First-principles data

Cd₂ZnSTe₂ [Cm, No. 8], (010) face, 4.4-Å-thick slab; PBE0@PBE; EA: 2.88 eV
Ga₅As₂Sb₃ [R3m, No. 160], (112̄0) face, 8.5-Å-thick slab; PBEsol; EA: 3.86 eV
rhombohedral GeSe [R3m, No. 160], (112̄0) face, 11.7-Å-thick slab; PBEsol; EA: 4.25 eV; vs observed: GeSe (Pnma): electron affinity 4.27 eV (ionisation energy less the band gap)
stannite Cu2CdGeSe4 [I-42m], (100) surface, 5.7 Å film; PBE; EA: 4.25 eV
rhombohedral Sb2Se3 [R-3m], sheet, 2 layers; HSE06+D3(BJ) (remark: doubtful: the step to a band edge, which was taken from another method's bands, may not hold here); EA: 4.83 eV; vs observed: Sb2Se3 (Pnma): electron affinity 4.15 eV
InBNP [P3m1, No. 156], (112̄0) face, 8.4-Å-thick slab; PW91; EA: 4.29 eV
CuPt-ordered InAlP₂, (112̄0) face, 4.0-Å-thick slab; PBEsol; EA: 3.77 eV
GaAlN₂ [P3m1, No. 156], (112̄0) face, 4.7-Å-thick slab; PBEsol; EA: 3.90 eV
BaAgAs [P6₃/mmc, No. 194], (112̄0) face, 4.6-Å-thick slab; WC; EA: 2.18 eV
zircon-type YPO₄, (110) face, 7.3-Å-thick slab; r²SCAN+rVV10; EA: 2.37 eV
Ta2O5 [Cmmm], (010) surface, 13.1 Å film; PBE; EA: 4.61 eV; vs observed: Ta2O5 (phase not stated): electron affinity 3.3 eV
InAlS₃ [R3̄, No. 148], (101̄0) face, 7.3-Å-thick slab; HSE06@PBE; EA: 4.69 eV
Sn₂SSe [R3̄m, No. 166], (112̄0) face, 8.3-Å-thick slab; LAK; EA: 3.53 eV
PbAs2O6 [P-31m], (11-20) surface, 5.0 Å film; RPBE; EA: 3.38 eV
4H-PbI₂, two-dimensional (2D) nanosheet, 2L; PBEsol+D3(BJ); EA: 3.70 eV
Te [P3₁21, No. 152], (0001) face, 6.0-Å-thick slab; r²SCAN+D3(BJ); EA: 5.51 eV; vs observed: Te (hexagonal, P3121): electron affinity 4.44 eV
GaAl₂As₃ [Imm2, No. 44], (100) face, 6.0-Å-thick slab; PW91; EA: 4.88 eV
GaSb, (110) face, 4.3-Å-thick slab; LDA; EA: 3.92 eV; vs observed: electron affinity 4.06 eV (single crystal, (110) face, photoelectric threshold minus gap)
wurtzite ZnO [P63mc], (10-10) surface, 5.7 Å film; HSE06@PBE; EA: 4.42 eV; vs observed: electron affinity 4.6 eV ((10-10) face)
AgCl, (001)-oriented film, ≈11 Å thick, Ag → Li substitution at the outermost Ag sites; PBE0@PBE; EA: 2.55 eV
BaMoS₄ [I4₁/a, No. 88], (001) face, 12.2-Å-thick slab; HSE06@PBE; EA: 4.13 eV
InAl₂N₃ [P3m1, No. 156], (112̄0) face, 4.9-Å-thick slab; PBE; EA: 4.22 eV
AlBN₂, (112̄0)-oriented film, ~7 Å thick, indexed on the ordered crystal's axes, outermost Al replaced by Ga; PBEsol; EA: 3.22 eV
theta-Al₂O₃, (001) face, 10.9-Å-thick slab; PBEsol; EA: 3.92 eV; vs observed: Al2O3 (phase not stated): electron affinity 1.35 eV